Within r2SCAN, lithium scandate (No. 141) is found to have a volume of 10 Å³ per atom.
W6Fe7 mu phase was studied in r2SCAN, where its volume equals 13 Å³ per atom.
Within r2SCAN, Mg16ZnAl12 (No. 217) (without spin polarization) is found to have a volume of 20 Å³ per atom.
Mo2C (P-31m) was studied in r2SCAN, where its volume equals 12 Å³ per atom.
Within r2SCAN+U, FeVMoO7 (No. 2) is found to have a volume of 14 Å³ per atom. In experiments on it, the volume is 14.30 Å³/atom (153 K, diffraction).
Within r2SCAN, MgCdO2 (I41/amd) is found to have a volume of 11 Å³ per atom.
Within r2SCAN+U, Ni2V8O15 (C2/c) is found to have a volume of 10 Å³ per atom.
Ag3Cl2F (No. 139) was studied in r2SCAN, where its volume equals 19 Å³ per atom.
Co4InGe3 (No. 146) was studied in r2SCAN, where its volume equals 13 Å³ per atom.
Within r2SCAN, ZrCuSiAs-type LaMnAsO (P4/nmm) is found to have a volume of 19 Å³ per atom.
Mn5Fe5Si6 (No. 38) was studied in r2SCAN, where its volume equals 12 Å³ per atom.
NiVO4 (Cmcm) was studied in HSE06, where its volume equals 11 Å³ per atom.
Within HSEsol, zinc-blende CdS (F-43m) is found to have a volume of 25 Å³ per atom. In experiments on CdS (F-43m), the volume is 24.81 Å³/atom (diffraction).
Within r2SCAN+rVV10, Cs2SiCl6 (No. 225) is found to have a volume of 28 Å³ per atom.
Within r2SCAN+rVV10, α-Cu3V2O8 (P-1) is found to have a volume of 12 Å³ per atom. When Cu3V2O8 (P-1) is measured, the volume is 11.98 Å³/atom (diffraction).
Within r2SCAN+rVV10, YTeBr (No. 59) is found to have a volume of 35 Å³ per atom.